First-principles data

DFT-LDA run on GaAl5P3As3 [P3m1], biaxial ε_∥ = -2%, (0001) plane finished: average electron effective mass = 0.32 m₀
TPSS run on SnSiSe4 [P2] finished: average electron effective mass = 1.28 m₀
DFT (PBEsol) run on alpha-sodium aluminate, +2.4% biaxial (0001) strain at constant perpendicular cell length finished: average electron effective mass = 0.36 m₀
PBE+D3 run on wurtzite indium phosphide [P6_3mc], biaxial ε_∥ = -2%, (11-20) plane finished: average electron effective mass = 0.07 m₀ [measured: InP (P63mc): electron mass = 0.078 m_e (nanostructure, along c, magneto-photoluminescence up to 29 T)]
TASK run on Cd2HgS2Se [Imm2] finished: average electron effective mass = 0.15 m₀
DFT (PBEsol) run on ScInO3 (scandium indium oxide) [R32] finished: average electron effective mass = 0.35 m₀
vdW-DF-cx run on Cu4In3AlO8 [C2/m], +1.5% biaxial strain in the (001) plane, other dimensions held finished: average electron effective mass = 0.45 m₀
DFT (PBE) run on ScAlTa2O8 (scandium aluminum tantalum oxide) [Imm2] finished: average electron effective mass = 0.90 m₀
r2SCAN meta-GGA run on WSnO4 [Pnna], -2.4% biaxial strain in the (010) plane finished: average electron effective mass = 1.30 m₀
DFT (PBEsol) run on MgZn5O6 (magnesium zinc oxide) [R3], +2% biaxial (0001) strain at constant perpendicular cell length finished: average electron effective mass = 0.17 m₀
rev-vdW-DF2 run on PbZnSe2 [R3m], on the lattice of PbCdSe2 finished: average electron effective mass = 0.13 m₀
WC run on InAl3P2As2 [Pmm2] finished: average electron effective mass = 0.29 m₀
DFT-LDA run on ordered Mo0.5W0.5Te2 [C2/m] (remark: doubtful: the k-points may have missed a band edge, or a crossing of bands) finished: average electron effective mass = 0.47 m₀
LAK run on intermetallic K4AgAuBi2 [C2/m], +1% biaxial (100) strain at constant perpendicular cell length finished: average electron effective mass = 0.21 m₀
DFT (PBEsol) run on CSi9 [I-4] finished: average electron effective mass = 0.26 m₀
DFT (PBE) run on sodium yttrium fluoride [R-3m] finished: average electron effective mass = 0.57 m₀